Computed values

Compound; Symmetry; System; Functional; Remark; Result; observed
Rb2ZnCdOSe2; Cm, No. 8; -; DD-RSH-CAM; -; calculated band gap 3.6 eV; -
CdCN2; R-3m, No. 166; +1.5% uniaxial deformation along [11-20]; r2SCAN meta-GGA; -; "c 14.51 angstrom; density 4.759 g/cm^3; mean distance to the closest neighbouring atom 1.512 angstrom; minimum distance from C to its nearest neighbors 1.228 angstrom; first-shell C bond distance (max.) 1.228 angstrom; mean transverse strain ε_trans -0.424 %"; unstrained CdCN2 (R-3m): a = 3.532, c = 14.555 Å (diffraction)
AuRhCu2; P4/mmm, No. 123; -; HSE06 hybrid DFT; doubtful: it relaxed to a cell whose proportions differ from the given one's by over 8%; elastic Debye temperature θD 267.6 K; -
SrRuP; P4/nmm, No. 129; (001) plane strained biaxially by -2.4%; SevenNet-0 (machine-learned potential); -; lowest zone-center optical phonon frequency (negative if imaginary) 58.40 cm^-1; -
Zr2TiNi; P4/mmm, No. 123; -; SOGGA; -; volume 17 Å³/atom; -
GeSnC3; R-3m, No. 166; -; rVV10; -; enthalpy of formation 0.9 eV atom⁻¹; -
MgGa3; Pm-3m, No. 221; -; HISS+SOC; doubtful; average Fermi velocity 13.77 10⁵ m/s; -
CsHO; Cmc21, No. 36; -; r2SCAN meta-GGA; -; "lowest zone-center optical phonon frequency (negative if imaginary) 53.72 cm^-1; relative permittivity εr (electronic contribution, averaged over directions) 2.769; n_avg (long-wavelength limit, mean over directions) 1.664"; -
Mg2SnSiN4; I-42m, No. 121; 8 GPa; r2SCAN meta-GGA; -; calculated band gap 2.1 eV; -
ScBi3Se6; R3m, No. 160; -; r2SCAN+D3(BJ); -; average electron effective mass 0.20 m_0; -
PrHI2; P63/mmc, No. 194; -; r2SCAN+D3(BJ); -; volume 29 Å³/atom; -
BaPt2Li4; I4/mmm; -; vdW-DF-cx; -; volume 17 Å³/atom; -
Ba3Sb2O8; R-3m; +2.4% biaxial strain in the (0001) plane, other dimensions held; DSH; -; calculated lowest direct bandgap 6.423 eV; -
stannite Cu2ZnGeSe4; I-42m, No. 121; -1.2% uniaxial deformation along [100]; PBEsol0; -; "calculated lowest direct bandgap 1.551 eV; E_strain 0.507 meV per atom; uniaxial stress σ (positive in tension) -0.623 GPa"; unstrained Cu2ZnGeSe4 (I-4): band gap 1.38 eV (powder, diffuse reflectance)
ZrCoZnIn; F-43m, No. 216; -; AM05; -; electronic density of states near the Fermi level (within about 0.4 eV) 0.541 states/eV per atom; -
Pd3In; Pm-3m, No. 221; -; HSEsol; -; "electronic density of states near the Fermi level (within about 0.2 eV) 0.515 states/eV per atom; average Fermi velocity 5.077 10⁵ m/s"; -
Ga3AlNAs3; Cm; -; DFT (PBEsol); -; volume 19 Å³/atom; -
V2Nb3N5; P-6m2; -; DFT (PBEsol); -; volume 10 Å³/atom; -
AlInWO6; P312, No. 149; -; r2SCAN-L; -; average electron effective mass 1.09 m_0; -
FrYSe2; R-3m, No. 166; -; PET-MAD-S 1.6+D3(BJ) (machine-learned potential); -; volume 33 Å³/atom; -
ZnSiN2; R-3m; +2.4% uniaxial strain along [0001], other dimensions held; DFT (PBEsol); -; calculated lowest direct bandgap 2.723 eV; -
MgTa2Zr; P4mm, No. 99; -; WC; -; electronic density of states near the Fermi level (within about 0.2 eV) 0.948 states/eV per atom; -
AlPt2Zn2Ga2; R-3m, No. 166; -; PET-MAD-S 1.6 (machine-learned potential); -; lowest zone-center optical phonon frequency (negative if imaginary) 22.25 cm^-1; -
Pd3PtSi2; I-42d; -; DFT (PBEsol); -; incompressibility 193 GPa; -
Zr2MoAu; Fm-3m; -; DFT (PBEsol); -; lowest zone-center optical phonon frequency (negative if imaginary) 127.3 cm^-1; -
RbKZnO2; I4mm, No. 107; -; BLYP; -; volume 24 Å³/atom; -
ScAlN2; Pmmn, No. 59; -; revPBE0+SOC; -; calculated band gap 2.7 eV; -
InVO4; Cmcm; -; r2SCAN+D3(BJ)-ATM; -; static dielectric constant ε0 9; -
Li3Y6Al2In; Immm, No. 71; -; HSE06 hybrid DFT; -; volume 25 Å³/atom; -
TiMoS3Se; P3m1, No. 156; -; optPBE-vdW; -; electronic density of states near the Fermi level (within about 0.2 eV) 0.396 states/eV per atom; -
Sr2CrNbO6; C2/m, No. 12; +1% uniaxial deformation along [010]; PET-OMat-S+D3(BJ) (machine-learned potential); not the ground state; lowest zone-center optical phonon frequency (negative if imaginary) 48.33 cm^-1; -
HgMg2SSe2; P3m1, No. 156; -; MS-B86bl; -; directionally averaged hole effective mass (harmonic mean) 0.260 m_0; -